RhSn2 in I4/mcm | revPBE+D3 | volume per atom: 19.2 A^3/atom [lab value: volume 19.25 Å³/atom (diffraction)]
SrSeO$_4$ (strontium selenate) in P2$_1$/c, No. 14 | r²SCAN+D3 | theoretical direct band gap: 4.72 eV
Magnéli phase V$_5$O$_9$ in P$\bar{1}$, No. 2 | DFT-PBEsol | cell length b: 6.980 Å | unit cell dimension c: 8.301 Å | ∠(a, c): 75.26 ° | γ: 70.70 ° [lab value: b = 7.005 Å (four-circle X-ray diffraction, on the paper's own axes)]
zinc-blende ZnSe in F-43m | DFT (r2SCAN) | TO(Γ) frequency: 204 cm⁻¹ [lab value: zone-centre TO phonon 206 cm⁻¹ (cubic)]
NaLuS$_2$ (sodium lutetium sulfide) in R$\bar{3}$m, No. 166 | HSEsol | a-axis lattice constant: 3.862 Å | unit cell dimension c: 19.729 Å [lab value: a = 3.891 Å (X-ray diffraction)]
In$_2$Zn$_2$S$_5$ in R3m, No. 160 | hybrid DFT (HSE06) | theoretical direct band gap: 0.80 eV [lab value: band gap 2.7 eV (IIIa, 300 K, direct, E perpendicular to c, absorption)]
MnWO4 in P2/c | revPBE | compression modulus: 103 GPa [lab value: bulk modulus 131 GPa (single crystal, high-pressure single-crystal diffraction of Macavei and Schulz)]
rutile MnF2 in P42/mnm | HSE06+D3 (remark: D3 may have made this false) | c$_{33}$: 172 GPa | c$_{44}$: 29.8 GPa | c$_{66}$: 75.6 GPa [lab value: C33 167.6 GPa (rutile, single crystal, resonance frequency), C44 32.01 GPa (single crystal, 200 K, ultrasonic velocity), C66 69.7 GPa (295 K, average of earlier room-temperature measurements)]
SrGa$_2$S$_4$ (strontium thiogallate) in Fddd, No. 70 | optB86b-vdW | a-axis lattice constant: 12.256 Å | cell length b: 20.509 Å | unit cell dimension c: 20.801 Å [lab value: a = 12.222, b = 20.501, c = 20.843 Å (orthorhombic layered, single crystal, 293 K, Fddd setting, single-crystal XRD, on the paper's own axes)]
zircon-type holmium orthovanadate | B3LYP | ΔH$_f$: -3.35 eV atom⁻¹
orthorhombic Zn$_2$BaAs$_2$ | LAK | theoretical direct band gap: 0.84 eV
thio-LISICON Li$_4$GeS$_4$, at the r²SCAN equilibrium geometry | CAM-B3LYP | theoretical energy gap: 6.43 eV [lab value: band gap 4.13 eV (orthorhombic)]